First-principles data

| Formula | Symmetry | Case | Method | Remark | Result | expt. |
|---|---|---|---|---|---|---|
| Ti4CSb2P | P-3m1 | neutral O interstitial, 32-atom cell | TPSS | - | density of states within about 0.4 eV of the Fermi level 0.570 states/eV per atom | - |
| monoclinic Br₆Ca₂Hg | C2/m | neutral vacant Ca site (Va_Ca), 27-atom cell, from the pure elements | rVV10 | - | formation energy 7.79 eV | - |
| SnSb3Te6 | Cm | - | SOGGA | - | density of states within about 0.2 eV of the Fermi level 0.357 states/eV per atom | - |
| rhombohedral In₄SSeTe₂ | R3m | Bi atom occupying a Te lattice site (Bi_Te) (site 1 of 2), 1 in 8 | optB86b-vdW | doubtful: the moment doesn't fit the electron count, so bands are partly filled on this k-mesh | net spin moment of the cell 0.529 μB; largest spin moment on one atom 0.188 μB | - |
| monoclinic lanthanum orthoniobate (LaNbO₄) | P2/c | (010) surface plane, 11.3 Å film | DFT-PBEsol | - | calculated band gap 3.41 eV | LaNbO4 (C2/c): optical gap = 4.35 eV (from a fit that allows for excitons, at an unstated temperature, by diffuse reflectance, on a powder) |
| half-Heusler ZrNiGe | F-43m | - | MACE-MPA-0 (machine-learned potential) | - | bulk modulus 154 GPa | - |
| CrHfCN | Cm | - | DFT (r2SCAN) | - | lattice constant a 5.435 Å; lattice constant b 3.163 Å; lattice constant c 5.283 Å | - |
| tetragonal Au₄Ge₃Sr₂Zn | P4̄m2 | neutral C interstitial defect (Cᵢ), 30-atom cell, from the pure elements | hybrid DFT (HSE06) | doubtful: it includes the strain energy of another functional's geometry | formation energy 3.43 eV | - |
| MgYZn | P31m | Cd substituting for Mg, 1 in 9 | DFT (LDA) | - | density of states within about 0.4 eV of the Fermi level 0.736 states/eV per atom | - |
| tetragonal B₂CS | I4̄2d | (110) surface plane, 5.8 Å film | MVS | - | ionization energy 5.58 eV | - |
| Ge2Si2C | Imm2 | (100) surface, 7.1 Å film | AM05 | doubtful: it includes the strain energy of another functional's geometry | surface energy 1.13 J/m2 | - |
| NiAs-type IrSn | P6₃/mmc | Sb atom occupying an Ir lattice site (Sb_Ir), 16.7% Sb | DFT (r2SCAN) | - | lattice constant a 4.209 Å; lattice constant c 5.425 Å; mean distance from the doped site to its 8 nearest neighbours 2.924 Å; change in volume per atom 7.210 % | - |
| monoclinic Ga₃GdO₆ | C2/m | - | SevenNet-0 (machine-learned potential) | - | volume 12.9 Å³/atom | - |
| tetragonal CoIr₅Rh₄ | P4/mmm | - | DFT-PBEsol | - | lowest optical phonon at the zone centre (negative if imaginary) 62.00 cm⁻¹ | - |
| TiGa | I41/amd | (001) surface, 9.6 Å film | hybrid DFT (HSE06) | - | work function 3.58 eV | - |
| Rb3KCl8 | P1 | - | PET-MAD-S 1.6 (machine-learned potential) | - | volume 35.0 Å³/atom | - |
| cubic Mg₆O₈Ti | Fm3̄m | Ga atom occupying a Mg lattice site (Ga_Mg), 1 in 24 | DFT (r2SCAN) | - | net spin moment of the cell 1 μB; largest spin moment on one atom 0.311 μB | - |
| YScSb | P4/nmm | (100) surface, 4.3 Å film | r2SCAN+SOC | - | density of states within about 0.2 eV of the Fermi level 1.444 states/eV per atom | - |
| Ca3LaGe2 | Pmc21 | (110) surface, 12.7 Å film | HISS | - | density of states within about 0.2 eV of the Fermi level 0.357 states/eV per atom | - |
| triclinic Ba₅Bi₂P | P1̄ | neutral vacant Bi site (Va_Bi), 32-atom cell, from the pure elements | r2SCAN+SOC | doubtful: it includes the strain energy of another functional's geometry | formation energy 3.44 eV | - |
| Sr2Au3Al6 | P-62m | (10-10) surface, 6.9 Å film | vdW-DF2 | doubtful | density of states within about 0.2 eV of the Fermi level 0.587 states/eV per atom | - |
| orthorhombic Al₂GaP₆Sc₃ | C222 | - | PET-OMAD-S (machine-learned potential) | - | formation energy -0.71 eV/atom | - |
| rhombohedral AgCuF₆ | R3̄ | (112̄0) surface plane, 10.5 Å film | PBEsol+U | doubtful: it includes the strain energy of another functional's geometry | surface energy 0.39 J/m2 | - |
| tetragonal Ba₈La | I4/mmm | - | DFT-PBEsol | - | formation energy 0.08 eV/atom | - |